Computed values

Measurements on Co (P63/mmc) find a saturation moment per atom of 1.72 μB (single crystal, Magnetization curves down to 2.4 K). When hcp Co [P63/mmc] is calculated with r2SCAN meta-GGA, the magnetic moment is 1.76 μB/atom.

Experimentally, InN (P63mc) has a Vickers hardness of 11.2 GPa and a Debye temperature of 660 K (calorimetric, fit over narrow temperature range, heat capacity Debye fit). Experimentally, InN (P63mc) has a C44 of 55 GPa (film, grazing-incidence inelastic x-ray scattering). We ran GGA-PBE on wurtzite InN [P63mc] (remark: doubtful) and found that its elastic constant C44 is 46.30 GPa, its Poisson's ratio (Hill average) is 0.313, its Vickers hardness (empirical estimate) is 7.890 GPa, its longitudinal speed of sound in a polycrystal is 5.357 km/s, its transverse speed of sound in a polycrystal is 2.795 km/s and its elastic Debye temperature is 369.5 K.

We ran PBE0 on NbInSr2O6 [Fm-3m] (lattice parameters set to Sr2InVO6 values) and found that its computed band gap is 6.36 eV.

We ran rev-vdW-DF2 on Pb2BiTaO6 [Pmm2] (remark: doubtful) and found that its hole mass (harmonic mean over directions) is 1.367 m_e.

When OsMnTi2 [Fm-3m] (under 3 GPa) is calculated with SevenNet-0 (machine-learned potential) (remark: without LO-TO splitting), the highest zone-center phonon is 246 cm-1.

When Zr2SnMg3O9 [Cmmm] (under 12 GPa) is calculated with r2SCAN meta-GGA (remark: doubtful), the hole mass (harmonic mean over directions) is 1.431 m_e.

When Pb8C7Ge [P3m1] (under 6 GPa) is calculated with rev-vdW-DF2, the density of states within about 0.4 eV of the Fermi level is 0.210 states/eV per atom.

When YInAl2O6 [Cm] is calculated with GGA-PBE, the hole mass (harmonic mean over directions) is 4.027 m_e.

We ran MACE-MPA-0 (machine-learned potential) on GaScO3 [C2/c] (remark: without LO-TO splitting) and found that its highest zone-center phonon is 742 cm-1.

We ran PBE+D3(BJ) on SbNbP2Cl2 [P-6m2] (under 2 GPa) and found that its lattice constant a is 3.657 Å, its lattice constant c is 11.62 Å, its density is 4.289 g/cm³, its mean distance to the nearest neighbour is 2.648 Å, its shortest distance from Cl to its first shell of neighbours is 2.893 Å and its longest distance from Cl to its first shell of neighbours is 2.893 Å.

When Si11GeN16 [P1] is calculated with r2SCAN meta-GGA (remark: doubtful), the formation energy is -1.23 eV/atom.

We ran HSEsol on YLa3O6 [P3m1] ((0001) biaxial strain, ε = +1%) and found that its computed band gap is 5.31 eV.

We ran r2SCAN meta-GGA on NiCoSi4 [C2/m] ((001) biaxial strain, ε = -0.8%) and found that its density of states within about 0.4 eV of the Fermi level is 0.164 states/eV per atom.

We ran GGA-PBE on Ti3SrBa2O9 [Amm2] ((001) biaxial strain, ε = -0.5%) and found that its electron effective mass is 0.62 m_e.

We ran PBE+U on FeTl2O2 [Ibam] and found that its volume is 21.9 Å³/atom.

We ran DFT-LDA on Pt3S2Se4 [P-3m1] (remark: doubtful) and found that its density of states within about 0.2 eV of the Fermi level is 0.204 states/eV per atom.

We ran r2SCAN meta-GGA on cubic perovskite YAlO3 [Pm-3m] and found that its computed band gap is 3.42 eV.

We ran PET-OMat-S (machine-learned potential) on SiC4 [R3m] and found that its volume is 7.6 Å³/atom.

We ran GGA-PBE on VTi2HfO8 [Pmmm] and found that its lattice constant a is 3.034 Å, its lattice constant b is 6.622 Å, its lattice constant c is 6.625 Å, its density is 5.654 g/cm³, its mean distance to the nearest neighbour is 1.971 Å and its shortest distance from Ti to its first shell of neighbours is 1.943 Å.

Experimentally, TiZrO4 (alloy, Pbcn) at ambient pressure has a band gap of 3.65 eV (diffuse reflectance at room temperature). When TiZrO4 [P21/m] (under 3 GPa) is calculated with DFT-LDA (remark: doubtful: the cell's symmetry or starting geometry may have kept it from a lower structure), the computed smallest direct gap is 3.073 eV.

When RbOs2O6 [Fd-3m] (+2% biaxial strain in the (001) plane) is calculated with GGA-PBEsol, the density of states within about 0.4 eV of the Fermi level is 0.611 states/eV per atom, the energy relative to the unstrained cell is 8.483 meV/atom and the mean in-plane stress, positive in tension is 4.714 GPa.

We ran MACE-MPA-0 (machine-learned potential) on Cu2PdCo3 [P3m1] and found that its lowest optical phonon at the zone centre (negative if imaginary) is 65.03 cm⁻¹.

We ran MACE-MPA-0 (machine-learned potential) on NbTaLi2O6 [R3] ((0001) biaxial strain, ε = +0.75%) and found that its volume is 11.1 Å³/atom.

We ran PBE0@PBE on ZnMgTe2 [P3m1] and found that its computed smallest direct gap is 2.811 eV.

We ran MACE-MPA-0 (machine-learned potential) on NbLaPb2O6 [Pmm2] (-1% [001] uniaxial strain) and found that its volume is 18.1 Å³/atom.

When TaZrC2 [R-3m] (shear strain of +4.5% between the [1-100] and [0001] directions) is calculated with revPBE, the density of states within about 0.2 eV of the Fermi level is 0.277 states/eV per atom and the mean Fermi velocity is 7.258 10⁵ m/s.

We ran GGA-PBEsol on Pt5Ba [P6/mmm] ((0001) biaxial strain, ε = -1.5%) and found that its density of states within about 0.2 eV of the Fermi level is 0.625 states/eV per atom.

When AlGaO3 [R-3] is calculated with SevenNet-l3i5 (machine-learned potential), the elastic constant C44 is 86.33 GPa.

When Na6SbBi [P-6m2] is calculated with SevenNet-0 (machine-learned potential), the volume is 30.9 Å³/atom.

Measurements on FeLaSrO4 (K2NiF4 type, I4/mmm) find an ordered moment of 4.96 μB (single crystal, for Fe). We ran r2SCAN meta-GGA on FeLaSrO4 [Cmcm] and found that its largest spin moment on one atom is 3.970 μB.

We ran r2SCAN+rVV10 on hexagonal BN (+3% axial strain along [0001] at fixed cross-section) and found that its electron effective mass is 0.58 m_e.

We ran GGA-PBE on SnGe3Si2N8 [Imm2] ((001) biaxial strain, ε = -1%) and found that its hole mass (harmonic mean over directions) is 0.929 m_e.